DFT results

r2SCAN+rVV10 run on MgWO4 (C2/m) finished: average volume per atom = 12.5 Å^3/atom [observed: MgWO4 (P2/c): volume 10.98 Å³/atom (diffraction)]
DFT-HSE06 run on Ba2PdTiO6 (P3m1) finished: average volume per atom = 14.9 Å^3/atom
DFT-r2SCAN run on LiLu2Ir (Fm-3m) finished: average volume per atom = 19.3 Å^3/atom
r2SCAN+rVV10 run on Cd3In2Te6 (Cm) finished: average volume per atom = 34.8 Å^3/atom
r2SCAN+rVV10 run on Li2TiTeO6 (Pnn2) finished: average volume per atom = 10.3 Å^3/atom
DFT-r2SCAN run on Zn(HCO2)(OH) (Cc) finished: average volume per atom = 10.1 Å^3/atom
DFT-r2SCAN run on Ta4ReP5 (I4/m) finished: average volume per atom = 16.0 Å^3/atom
r2SCAN+rVV10 run on Cs3RbAgAu3 (R-3m) finished: average volume per atom = 36.6 Å^3/atom